WMoN2 [P63/mmc], under uniaxial strain of -0.75% in the [0001] direction | DFT (PBEsol) | calculated band gap 0.00 eV
VSnTe4, two-dimensional (2D) nanosheet | DFT (PBE) | calculated band gap 0.00 eV
LiCaMg2 [P4/mmm] | DFT (PBE) | calculated band gap 0.00 eV
ZrSn3S4Se4 [P3m1] | r²SCAN+rVV10 | calculated band gap 0.47 eV
Se [P3121], +0.75% biaxial strain in the (0001) plane | HSE06 hybrid DFT | calculated band gap 1.16 eV; vs experiment: unstrained Se (hexagonal selenium, P3121): band gap = 1.8 eV (quoted experimental value)
Hf2Zr2CN2 [R3m], -0.75% biaxial strain in the (0001) plane | DFT (PBEsol) | calculated band gap 0.00 eV
α-GaPO4, (0001)-plane biaxial strain: +1.2% | DFT (PBE) | calculated band gap 4.35 eV; vs experiment: unstrained GaPO4 (P3121): band gap = 7.1 eV
LiGaSe2 [R3m] | AM05 | calculated band gap 0.00 eV; vs experiment: LiGaSe2 (Pna21): band gap = 3.57 eV
fluorite-type SrF2 | HSEsol | calculated band gap 8.99 eV
InGa2AlAs4 [P-4m2], -2.4% uniaxial strain along [100] | GW (G0W0@PBE) | calculated band gap 1.05 eV
GeSiO4 [P321], (0001)-plane biaxial strain: -1.6% | HSE06@PBE | calculated band gap 5.93 eV
low-temperature Li3AsO4, (001)-plane biaxial strain: +1% | HSE06@PBE | calculated band gap 6.00 eV
NbTi3Si4 [Pmmm] | LDA (VWN) | calculated band gap 0.00 eV
RbCuTe [P4/nmm] | HSE06 hybrid DFT | calculated band gap 1.17 eV
SiGe [Pmma], -2% biaxial strain in the (100) plane | DFT (PBEsol) (remark: doubtful: the gap is so narrow that the bands may be crossed or inverted) | calculated band gap 0.08 eV; vs experiment: Si0.5Ge0.5 (alloy, amorphous): optical gap = 1.45 eV (film, hydrogenated a-Si,Ge:H, about 50 at.% Ge, glow discharge, Tauc plot)
RbVCrO6 [Imma] | DFT-LDA | calculated band gap 0.71 eV
SiO2 [P6522], under uniaxial strain of +1.5% in the [0001] direction | HSE06 hybrid DFT | calculated band gap 7.34 eV; vs experiment: unstrained SiO2 (amorphous, fused silica): band gap = 9.0 eV (298 K)
VFe3N [P4/mmm] | DFT (PBEsol) (remark: doubtful) | calculated band gap 0.00 eV
PbFI, sheet, +0.75% biaxial strain in its plane | vdW-DF-cx | calculated band gap 2.24 eV
CdMgAsCl [P3m1] | HSE06 hybrid DFT | calculated band gap 0.36 eV
KAlMo2O8 [P-3m1], at a pressure of 1.5 GPa | HSE06@PBE | calculated band gap 5.75 eV
TaVO5 [I4mm], at a pressure of 16 GPa | rVV10 | calculated band gap 0.46 eV
YInB2N4 [Cm] | WC | calculated band gap 0.62 eV
TiSnS4 [Pc], -1.2% biaxial strain in the (001) plane | HSE06 hybrid DFT (remark: doubtful: the k-points may have missed a band edge, or a crossing of bands) | calculated band gap 0.53 eV
cubic BaTiO3, optimized from Pm-3m input geometry | HSE06 hybrid DFT | calculated band gap 3.04 eV; vs experiment: band gap = 3.41 eV (thermal gap from high-temperature equilibrium conductivity (above 600 C), conductivity minimum vs PO2)
InSb [Pmmn] | r²SCAN+D3(BJ) | calculated band gap 0.00 eV; vs experiment: InSb (F-43m): band gap = 0.16 eV
InGaAl2O6 [R3], R3 ordered phase, 25% dissimilar pairs | DFT (PBEsol) | calculated band gap 3.19 eV
YB3O6 [Ibam] | HSE06@PBE | calculated band gap 7.03 eV
MgSnN2 [R3m] | HSE06 hybrid DFT | calculated band gap 0.71 eV; vs experiment: MgSnN2 (alloy, Fm-3m): band gap = 2.3 eV
delta′-NbN [P63/mmc], under uniaxial strain of +1.6% in the [1-100] direction | AM05 | calculated band gap 0.00 eV; vs experiment: unstrained NbN (Fm-3m): band gap = 0 eV (a metal, no gap)
In5PAs4 [I-4], under uniaxial strain of -3% in the [100] direction | DFT (PBE) | calculated band gap 0.00 eV
InGaN2 [P3m1], -3% [11-20] uniaxial strain, lateral dimensions fixed | GLLB-SC | calculated band gap 1.04 eV; vs experiment: In0.5Ga0.5N (alloy, wurtzite, P63mc): band gap = 1.75 eV (film, 295 K, optical absorption)